DFT results

## γ-trititanium pentaoxide
DFT (r2SCAN) results
lattice constant a: 10.10 Å
lattice constant b: 5.041 Å
lattice constant c: 7.212 Å
density: 4.368 g/cm³
mean distance to the nearest neighbour: 1.946 Å
β of the conventional cell: 112.2 °
measured: a = 10.115, b = 5.074, c = 7.182 Å (on the paper's own axes), density = 4.35 g/cm³ (γ, monoclinic, X-ray density)

## monoclinic ScS<sub>2</sub> (P2<sub>1</sub>/c, no. 14), at the lattice parameters of YS<sub>2</sub>
DFT (PBEsol) results
hole mass (harmonic mean over directions): 0.356 m_e